Simulation summary

compound, space group, case, theory, remark, result, experiment
SnGeSi4, P3m1, -, PBE0, -, calculated smallest direct gap 1.626 eV, -
Al7NP6, #119, same cell size and shape as Ga7NP6, DD-r²SCANH, -, calculated smallest direct gap 2.495 eV, -
Heusler HfRu2Sn, #225, -, hybrid DFT (HSE06), doubtful, calculated smallest direct gap 0.450 eV, -
LiLa2AuO2Se2, P-4m2, +2.4% biaxial strain in the (001) plane, r²SCAN+D3(BJ)-ATM, -, calculated smallest direct gap 1.584 eV, -
InGa3P3Sb, Pm, -, PBE0, -, calculated smallest direct gap 1.253 eV, -
Na2GeN2, #139, under biaxial strain of +1.5% in the (100) plane, hybrid DFT (HSE06), -, "calculated smallest direct gap 1.557 eV; energy relative to the unstrained cell 2.755 meV/atom; mean in-plane stress, positive in tension 1.725 GPa", -
TiIrZnAl, F-43m, -, hybrid DFT (HSE06), -, calculated smallest direct gap 1.420 eV, -
Sn5S2Se2Te, #160, same cell size and shape as Pb5S2Se2Te, hybrid DFT (HSE06), -, calculated smallest direct gap 0.330 eV, -
Ga2Y3N5, #160, -, HSE12+SOC, -, calculated smallest direct gap 2.433 eV, -
Zr2Pt2GaSb, #122, -, SCAN0, -, calculated smallest direct gap 2.251 eV, -
HfSnGe2O8, #47, -, GW (G0W0@PBEsol), -, calculated smallest direct gap 3.169 eV, -
AlB2N3, #156, -, LDA (VWN), -, calculated smallest direct gap 4.205 eV, -
Ca2BeN2, #139, same cell size and shape as Sr2BeN2, DD-RSH-CAM, -, calculated smallest direct gap 2.199 eV, -
Zr3TiO8, #215, under biaxial strain of -0.8% in the (001) plane, hybrid DFT (HSE06), -, calculated smallest direct gap 5.187 eV, -
ilmenite-type zinc metastannate, -, +3.6% axial strain along [0001] at fixed cross-section, HISS, -, "calculated smallest direct gap 4.553 eV; energy relative to the unstrained cell 10.23 meV/atom; uniaxial stress, positive in tension 7.752 GPa", "unstrained ZnSnO3 (R-3): optical gap 3.7 eV (at an unstated temperature, by optical absorption)"
CdBeSe2, #122, -, r²SCANh, -, calculated smallest direct gap 2.874 eV, -
Pb2CdS2Se, #8, under biaxial strain of +3% in the (001) plane, LC-ωPBE+SOC, -, calculated smallest direct gap 4.890 eV, -
AlSiTe3, #12, -, r²SCAN0, -, calculated smallest direct gap 2.652 eV, -
aluminum monotelluride, #166, -, r²SCAN+D4, -, calculated smallest direct gap 2.039 eV, -
CuCdAlS3, #8, "+2% biaxial strain in (001), no Poisson relaxation", hybrid DFT (HSE06), -, "calculated smallest direct gap 1.818 eV; energy relative to the unstrained cell 7.803 meV/atom; mean in-plane stress, positive in tension 2.880 GPa", -
AlB4N5, R3m, at 10 GPa, hybrid DFT (HSE06), -, calculated smallest direct gap 5.472 eV, -
HfSn3SSe7, P3m1, -1.2% biaxial strain in the (0001) plane, B3LYP, -, calculated smallest direct gap 2.046 eV, -
chalcopyrite copper indium telluride, -, -, hybrid DFT (HSE06), -, calculated smallest direct gap 1.038 eV, band gap 1.06 eV
InGa2AlSb4, #82, +3% axial strain along [110] at fixed cross-section, hybrid DFT (HSE06), -, "calculated smallest direct gap 0.659 eV; energy relative to the unstrained cell 8.025 meV/atom; uniaxial stress, positive in tension 2.744 GPa", -